Calculated properties

monoclinic KCsNH₅ (space group Cm) was studied in hybrid DFT (HSE06), where its calculated min. direct gap equals 4.395 eV.
monoclinic Mg₂GeO₄ (space group C2/m) (at the lattice parameters of Mg₂SnO₄) was studied in hybrid DFT (HSE06) (remark: doubtful: a control may not isolate what it is meant to, or may not be quite as described), where its calculated min. direct gap equals 4.689 eV, its hole effective mass (harmonic mean over directions) equals 2.374 m_e and its median of the optical transition energies equals 11.82 eV. Experimentally, Mg2GeO4 (spinel, Fd-3m) has an optical gap of 5.1 eV (film, spectroscopic ellipsometry).
monoclinic ordered Ba₀.₅Sr₀.₅Tl₂Se₂ (space group P2/m) was studied in hybrid DFT (HSE06), where its calculated min. direct gap equals 1.922 eV and its hole effective mass (harmonic mean over directions) equals 0.322 m_e.
Within BEEF-vdW, Au2AlGaSe4 (space group I222) (remark: doubtful: it relaxed to a cell whose proportions differ from the given one's by over 8%) is found to have a calculated min. direct gap of 1.413 eV.
monoclinic BaGe₃Te₄ (space group Pm) (+0.75% (100) biaxial strain) was studied in hybrid DFT (HSE06), where its calculated min. direct gap equals 0.892 eV.
triclinic C₁₄H₁₆Cl₂N₂O₆ (space group P1̄) (pressure: 8 GPa) was studied in HSE06+D3(BJ), where its calculated min. direct gap equals 2.312 eV.
Within HSE06+D3(BJ), monoclinic TiSn₃S₄Se₄ (space group P2/m) is found to have a calculated min. direct gap of 1.136 eV.
Within hybrid DFT (HSE06), rhombohedral Hg₂Cd₅Se₇ (space group R3m) is found to have a calculated min. direct gap of 0.811 eV.
Within AM05, Al₂MgO₄ spinel (space group Fd3̄m) (uniaxial [111] strain of -1.5%) is found to have a calculated min. direct gap of 5.345 eV.
trigonal Nb₃TeBr₇ (space group P3m1) was studied in RS-DDH, where its calculated min. direct gap equals 1.551 eV.
Within TPSSh, triclinic C₁₀H₆Se₂ (space group P1̄) (pressure: 1.5 GPa) is found to have a calculated min. direct gap of 2.887 eV.
rhombohedral ZrAl₂SrO₆ (space group R32) (at the lattice parameters of BaAl₂ZrO₆) was studied in QSGW, where its calculated min. direct gap equals 6.360 eV.
Within WC, monoclinic CsHSb₂MoO₉ (space group P2₁/c) (at the lattice parameters of CsHP₂MoO₉) is found to have a calculated min. direct gap of 2.288 eV.
scheelite-type CaMoO4 (space group I41/a) was studied in HSE06@PBE, where its calculated min. direct gap equals 5.216 eV. Experimentally, it has a band gap of 3.79 eV (tetragonal scheelite, powder, UV-vis diffuse reflectance).
orthorhombic ordered Ba₀.₂₅Sr₀.₇₅O₂ (space group Pmm2) (applied [001]–[100] shear of +2.25%) was studied in DD-r²SCANH, where its calculated min. direct gap equals 6.478 eV and its median of the optical transition energies equals 13.61 eV.
Within WC, orthorhombic TiPbO₃ (space group Amm2) is found to have a calculated min. direct gap of 2.290 eV.
orthorhombic ordered Mg₀.₅Zn₀.₅S₀.₂₅Se₀.₅Te₀.₂₅ (space group Amm2) was studied in DFT (PBEsol), where its calculated min. direct gap equals 0.893 eV.
tetragonal Sc₂Sr₂O₅ (space group P4/mmm) was studied in DFT (LDA), where its calculated min. direct gap equals 1.967 eV.
N-Nb₂O₅ (+1.5% (100) biaxial strain) was studied in r²SCAN+rVV10, where its calculated min. direct gap equals 2.454 eV. In experiments on unstrained Nb2O5 (orthorhombic, Pbam), the band gap is 3.5 eV.
tetragonal ordered BeCd₀.₅Hg₀.₅Se₂ (space group I4̄2m) was studied in HSEsol, where its calculated min. direct gap equals 1.974 eV.
Within DFT (PBEsol), monoclinic ordered Cs₀.₅Rb₀.₂₅K₀.₂₅CdP (space group C2/m) (-2% (010) biaxial strain) is found to have a calculated min. direct gap of 0.305 eV.
Within DD-r²SCANH, Y3GaO6 (space group Cmc21) is found to have a calculated min. direct gap of 6.605 eV. Experiment gives it a band gap of 5.49 eV (powder, UV-visible absorption).
monoclinic LiSeAsS (space group Cm) was studied in HSE03, where its calculated min. direct gap equals 0.917 eV.
Within DFT (LDA), HfGeO4 (space group I41/a) (+2.25% shear strain between [110] and [001]) is found to have a calculated min. direct gap of 4.290 eV.